Calculated properties

- zinc silicon nitride [R3m, No. 160]: PBE+D3(BJ) a-axis lattice constant 3.060 Å, c-axis lattice parameter 15.56 Å, volumetric mass density 4.797 g/cm³, ⟨d_NN⟩ 1.780 Å
- wurtzite aluminum nitride [P6_3mc, No. 186]: PBEsol a-axis lattice constant 3.114 Å, c-axis lattice parameter 4.984 Å, volumetric mass density 3.253 g/cm³, ⟨d_NN⟩ 1.891 Å, shortest bond length from N to its first coordination sphere 1.891 Å, longest N bond length in the first coordination shell 1.904 Å [measured: a = 3.112, c = 4.982 Å (300 K), density 3.255 g/cm³]
- Ga2BaAs2 [P2_1/c, No. 14], under biaxial strain of -3% in the (010) plane: PBEsol a-axis lattice constant 7.226 Å, b lattice parameter 10.13 Å, c-axis lattice parameter 7.409 Å, volumetric mass density 5.796 g/cm³, ⟨d_NN⟩ 2.627 Å, shortest bond length from As to its first coordination sphere 2.477 Å [measured: Ga2BaAs2 (P21/c): a = 7.495 Å (single crystal, single-crystal X-ray diffraction, on the paper's own axes); unstrained Ga2BaAs2 (phase not stated): density 5.53 g/cm³ (200 K, calculated from X-ray cell)]
- Cu3S2Se [P-6m2, No. 187], under biaxial strain of -4.5% in the (0001) plane: PBEsol a-axis lattice constant 3.630 Å, c-axis lattice parameter 17.02 Å, volumetric mass density 5.707 g/cm³, ⟨d_NN⟩ 2.188 Å, shortest bond length from Cu to its first coordination sphere 2.096 Å, longest Cu bond length in the first coordination shell 2.310 Å
- CdFe2TiO6 [R3]: PBE+U a-axis lattice constant 5.248 Å, c-axis lattice parameter 14.13 Å
- Ti2Si3C5 [R3m, No. 160], +1.6% [1-100] uniaxial strain: r2SCAN a-axis lattice constant 3.205 Å, c-axis lattice parameter 39.26 Å, volumetric mass density 3.457 g/cm³, ⟨d_NN⟩ 1.925 Å, shortest bond length from C to its first coordination sphere 1.859 Å, longest C bond length in the first coordination shell 2.091 Å
- GaBAsP [R3m, No. 160]: r2SCAN+rVV10 a-axis lattice constant 3.609 Å, c-axis lattice parameter 17.89 Å, volumetric mass density 4.602 g/cm³, ⟨d_NN⟩ 2.093 Å, shortest bond length from As to its first coordination sphere 2.188 Å, longest As bond length in the first coordination shell 2.430 Å
- Sn2Zn3Pt3 [P-6m2, No. 187], under biaxial strain of +1.5% in the (0001) plane: PBEsol a-axis lattice constant 6.150 Å, c-axis lattice parameter 4.103 Å, volumetric mass density 12.59 g/cm³, ⟨d_NN⟩ 2.677 Å, shortest bond length from Sn to its first coordination sphere 2.749 Å, longest Sn bond length in the first coordination shell 3.081 Å
- tin antimonide [P4/mmm, No. 123], +1.5% [110] uniaxial strain: PBE a-axis lattice constant 3.090 Å, c-axis lattice parameter 6.226 Å, volumetric mass density 6.721 g/cm³, ⟨d_NN⟩ 3.090 Å, shortest bond length from Sb to its first coordination sphere 3.090 Å, longest Sb bond length in the first coordination shell 3.113 Å [measured: unstrained SnSb (phase not stated): density 6.94 g/cm³]
- Sn2CsCl5 [I4/mcm, No. 140], under biaxial strain of -1% in the (001) plane: PBE a-axis lattice constant 8.146 Å, c-axis lattice parameter 15.69 Å, volumetric mass density 3.494 g/cm³, ⟨d_NN⟩ 2.792 Å, shortest bond length from Cs to its first coordination sphere 3.662 Å, longest Cs bond length in the first coordination shell 3.922 Å [measured: unstrained Sn2CsCl5 (I4/mcm): a = 8.153, c = 14.882 Å (diffraction structure refinement)]
- ordered Hf0.25Zr0.75O2 [Pmm2, No. 25], under biaxial strain of -0.8% in the (100) plane: PBE a-axis lattice constant 3.640 Å, b lattice parameter 7.175 Å, c-axis lattice parameter 5.236 Å, volumetric mass density 7.044 g/cm³, ⟨d_NN⟩ 2.074 Å, shortest bond length from Hf to its first coordination sphere 2.068 Å
- InGa2N3 [P63mc], -1.5% biaxial strain in the (0001) plane: PBE a-axis lattice constant 3.286 Å, c-axis lattice parameter 16.53 Å, volumetric mass density 6.367 g/cm³, ⟨d_NN⟩ 1.985 Å, shortest bond length from N to its first coordination sphere 1.939 Å, longest N bond length in the first coordination shell 2.191 Å
- Nb2ScKO6 [I-42m, No. 121]: PBEsol a-axis lattice constant 5.481 Å, c-axis lattice parameter 7.964 Å, volumetric mass density 5.079 g/cm³, ⟨d_NN⟩ 2.099 Å
- bismuth-II: PBE a-axis lattice constant 7.060 Å, b lattice parameter 6.170 Å, c-axis lattice parameter 3.398 Å, volumetric mass density 10.19 g/cm³, ⟨d_NN⟩ 3.203 Å, β (conventional cell) 113.0 deg [measured: Bi (R-3m): density 9.78 g/cm³]
- TiNbSi4 [Amm2]: PBEsol a-axis lattice constant 3.575 Å, b lattice parameter 3.523 Å, c-axis lattice parameter 13.59 Å, volumetric mass density 4.910 g/cm³, ⟨d_NN⟩ 2.502 Å
- ordered In0.75Ga0.25P [P-43m, No. 215]: PBE a-axis lattice constant 5.844 Å, volumetric mass density 4.477 g/cm³, ⟨d_NN⟩ 2.477 Å
- Al2Ni2CoTi [Amm2, No. 38], -1.6% [010] uniaxial strain: r2SCAN a-axis lattice constant 4.049 Å, b lattice parameter 3.984 Å, c-axis lattice parameter 9.127 Å, volumetric mass density 6.274 g/cm³, ⟨d_NN⟩ 2.412 Å, shortest bond length from Ti to its first coordination sphere 2.432 Å
- ReNb3S8 [P-6m2, No. 187], under 1.5 GPa pressure: PBE+D3(BJ) a-axis lattice constant 3.262 Å, c-axis lattice parameter 23.11 Å, volumetric mass density 5.625 g/cm³, ⟨d_NN⟩ 2.436 Å, average nearest-neighbor distance at the 6-coordinate Nb site 2.452 Å
- Ga2NP [P3m1, No. 156], P3m1-ordered, unlike-pair fraction 50%: PBE a-axis lattice constant 3.552 Å, c-axis lattice parameter 11.82 Å, volumetric mass density 4.744 g/cm³, ⟨d_NN⟩ 2.089 Å
- ordered Cd0.75Hg0.25S0.25Te0.75 [P3m1, No. 156]: PBEsol a-axis lattice constant 4.484 Å, c-axis lattice parameter 14.65 Å, volumetric mass density 6.201 g/cm³, ⟨d_NN⟩ 2.705 Å
- rock-salt ZrN [Fm-3m], +1% uniaxial strain along [111]: PBEsol a-axis lattice constant 4.558 Å, volumetric mass density 7.383 g/cm³, ⟨d_NN⟩ 2.279 Å, shortest bond length from N to its first coordination sphere 2.279 Å, longest N bond length in the first coordination shell 2.279 Å, mean transverse strain ε_trans -0.290 % [measured: unstrained ZrN (NaCl type, Fm-3m): a = 4.567 Å; unstrained ZrN (cubic, Fm-3m): density 7.32 g/cm³ (293 K)]
- PtW [P4/mmm, No. 123], -4.5% [110] uniaxial strain: PBE a-axis lattice constant 2.716 Å, c-axis lattice parameter 4.200 Å, volumetric mass density 20.36 g/cm³, ⟨d_NN⟩ 2.716 Å, shortest bond length from Pt to its first coordination sphere 2.716 Å, longest Pt bond length in the first coordination shell 2.893 Å
- Ti2N2O [Cmc2_1, No. 36], under biaxial strain of +1.5% in the (010) plane: PBEsol a-axis lattice constant 10.18 Å, b lattice parameter 5.833 Å, c-axis lattice parameter 5.508 Å, volumetric mass density 2.839 g/cm³, ⟨d_NN⟩ 1.847 Å, shortest bond length from O to its first coordination sphere 1.821 Å
- Pb3HgTaP4 [P-43m], at 8 GPa: PBEsol a-axis lattice constant 6.080 Å, volumetric mass density 8.326 g/cm³, ⟨d_NN⟩ 2.530 Å